- zinc-blende CdS: PBEsol hole mass (harmonic mean over directions) 0.270 m_e, shear modulus (Hill average) 17.67 GPa, Young's modulus (Hill average) 48.41 GPa, elastic constant C11 74.77 GPa, elastic constant C12 55.57 GPa [observed: CdS (P63mc): shear modulus 15 GPa, Young's modulus 45 GPa; CdS (phase not stated): hole mass 0.8 m_e (weighted average)]
- rock-salt CaS [Fm-3m]: PBE shear modulus (Hill average) 39.79 GPa, Young's modulus (Hill average) 96.99 GPa, elastic constant C11 125.2 GPa, elastic constant C12 23.61 GPa, elastic constant C44 33.76 GPa
- TiMoGe<sub>2</sub> [P4mm]: r2SCAN formation energy -0.3 eV per atom
- TaAl2B6 [R-3m]: PET-OMAD-S (machine-learned potential) shear modulus (Hill average) 140.1 GPa, Young's modulus (Hill average) 345.2 GPa, highest zone-centre vibration of the computed cell 967.0 cm⁻¹, Poisson's ratio (Hill average) 0.232, longitudinal speed of sound in a polycrystal 7.966 km/s, transverse speed of sound in a polycrystal 4.705 km/s
- NaPCO [R3m]: r2SCAN theoretical smallest direct gap 3.413 eV
- β-WB [Cmcm]: PBEsol volume 10 Å³ per atom [observed: WB (I41/amd): volume 10.27 Å³/atom (diffraction)]
- BPS4 [I-4]: HSE06@PBE theoretical band gap 3.3 eV [observed: BPS4 (alloy, Ibam): band gap 3.3 eV (UV-vis-NIR spectroscopy)]
- Zn2SSe [P-4m2], -1% biaxial strain in the (001) plane: PET-OMAD-S+D3(BJ) (machine-learned potential) volume 20 Å³ per atom
- BeZn2S2Se [P3m1], -1.5% biaxial strain in the (0001) plane: PET-OMat-S (machine-learned potential) energy relative to the unstrained cell 3.885 meV/atom, mean in-plane stress, positive in tension -2.202 GPa
- ScAu<sub>2</sub> [I4/mmm]: PBEsol (remark: without LO-TO splitting) highest zone-center phonon frequency 219 cm⁻¹
- TaSiC<sub>2</sub> [P-4m2]: PET-OMAD-S (machine-learned potential) elastic constant C44 75.19 GPa, Poisson's ratio (Hill average) 0.329, longitudinal speed of sound in a polycrystal 6.302 km/s, transverse speed of sound in a polycrystal 3.182 km/s, elastic Debye temperature 461.7 K
- face-centered cubic Au: PET-OMAD-S (machine-learned potential) shear modulus (Hill average) 17.57 GPa, Young's modulus (Hill average) 50.86 GPa, elastic constant C11 176.6 GPa, elastic constant C12 152.9 GPa, elastic constant C44 22.94 GPa, highest zone-centre vibration of the computed cell 145.1 cm⁻¹ [observed: shear modulus 27 GPa (polycrystal, pure, annealed), Young's modulus 77 GPa (293 K), C11 192.9 GPa (single crystal), C12 169.7 GPa (single crystal, 0 K), C44 42 GPa (cubic, single crystal, 296.5 K)]
- RuAgPt<sub>2</sub> [P3m1]: r2SCAN density of states within about 0.2 eV of the Fermi level 1.104 states/eV per atom, mean Fermi velocity 3.293 10⁵ m/s, shear modulus (Hill average) 66.34 GPa, Young's modulus (Hill average) 180.8 GPa, elastic constant C11 374.5 GPa, elastic constant C12 172.9 GPa
- GaAlSb2 [P-4m2], +2.25% biaxial strain in the (001) plane, other dimensions held: LDA energy relative to the unstrained cell 10.82 meV/atom, mean in-plane stress, positive in tension 2.606 GPa
- TiSiC<sub>2</sub> [R3m]: WC hole mass (harmonic mean over directions) 1.362 m_e
- zinc-blende ZnSe, uniaxial strain ∥ [111]: -1%: HSE06@PBE theoretical band gap 2.4 eV [observed: unstrained ZnSe (F-43m): band gap 2.67 eV (300 K, direct)]
- AlB2-type YB<sub>2</sub> [P6/mmm], uniaxial strain ∥ [11-20]: +2%: MACE-MPA-0 (machine-learned potential) volume 12 Å³ per atom [observed: unstrained YB2 (P6/mmm): volume 11.98 Å³/atom (diffraction)]
- InSn<sub>3</sub> [I4/mmm]: PBE+D3(BJ) (remark: doubtful: the k-mesh, or the interpolation on it, may be too coarse) density of states within about 0.4 eV of the Fermi level 0.472 states/eV per atom
- WSiC<sub>2</sub> [P3m1], in the unit cell of WAlC<sub>2</sub>: WC density of states within about 0.2 eV of the Fermi level 0.327 states/eV per atom, mean Fermi velocity 3.803 10⁵ m/s
- sinoite (Si<sub>2</sub>N<sub>2</sub>O): revPBE theoretical band gap 5.3 eV
- GeSiC<sub>2</sub> [R3m], +2.4% (0001) biaxial strain, out-of-plane dimension fixed: PBE mean electron effective mass 0.34 electron masses
- 2H-SnS2 [P-3m1]: PBE+D3(BJ) mean electron effective mass 0.38 electron masses
- SnGeO<sub>4</sub> [I4<sub>1</sub>/a]: PBEsol elastic constant C33 217.9 GPa, elastic constant C44 34.53 GPa, Poisson's ratio (Hill average) 0.366, longitudinal speed of sound in a polycrystal 6.240 km/s, transverse speed of sound in a polycrystal 2.865 km/s, elastic Debye temperature 440.5 K
- AgLi [I4<sub>1</sub>/amd], in the unit cell of AgAl: PBEsol density of states within about 0.2 eV of the Fermi level 0.329 states/eV per atom, mean Fermi velocity 8.672 10⁵ m/s